Formula, Space group, Case, lab value, Method, Remark, Result
calcium zirconium oxide (CaZrO3), R-3c, -, -, rigid-ion Morse (force field), without LO-TO splitting, highest Γ-point phonon frequency 928 1/cm
ordered HfS0.5Se1.5, P-3m1, -, -, rVV10, without LO-TO splitting, highest Γ-point phonon frequency 276 1/cm
Cu2ScInO2Te2, P4mm, -, -, HSEsol, -, D(E) averaged from about 0.2 eV below to about 0.2 eV above EF 0.195 states/eV per atom
BeCd2Mg2Te5, R3m, -, -, r²SCAN, without LO-TO splitting, highest Γ-point phonon frequency 465 1/cm
BeCd4SeTe4, R3m, -, -, GGA-PBEsol, -, theoretical band-gap energy 0.54 eV
Sn2Ge7Si3, P3m1, -, -, r²SCAN, -, lowest q = 0 optical phonon frequency ν_opt (minus sign if imaginary) 38.54 1/cm
ScHfIrRh, F-43m, -, -, DFT-LDA, -, D(E) averaged from about 0.2 eV below to about 0.2 eV above EF 0.643 states/eV per atom; average Fermi velocity 5.023 10⁵ m/s
Al3B2P3As2, R3m, -, -, HSE, -, theoretical Eg (direct) 1.351 eV
Mo3SSe5, P3m1, -, -, GFN1-xTB (tight binding), doubtful: it relaxed to a cell whose proportions differ from the given one's by over 8%, lowest q = 0 optical phonon frequency ν_opt (minus sign if imaginary) 17.60 1/cm
PbBa2F6, Immm, "(010) biaxial strain, ε∥ = +1.6%, ε⊥ = 0", -, DD-RSH-CAM, -, theoretical band-gap energy 8.89 eV
MnTa, Pm-3m, -, -, LAK, -, volume per atom 14.8 Å³ per atom
SnAgPdHf, F-43m, -, -, HISS, -, second-order elastic constant C44 69.49 GPa; Voigt-Reuss-Hill Poisson ratio ν_VRH 0.417
Zn3PdY3Si2, P-62m, -, -, PET-OMat-S (machine-learned potential), -, volume per atom 19.4 Å³ per atom
GaW2C, R3m, in the V2GaC lattice, -, GGA-PBEsol, without LO-TO splitting, highest Γ-point phonon frequency 810 1/cm
wurtzite zinc(II) sulfide, -, -1% isotropic strain within the (10-10) plane, unstrained ZnS (P63mc): volume 19.81 Å³/atom (diffraction), PET-OMAD-S (machine-learned potential), -, volume per atom 19.0 Å³ per atom
ordered SrSe0.5Te0.5, R3m, -, -, ωB97X, -, theoretical band-gap energy 6.89 eV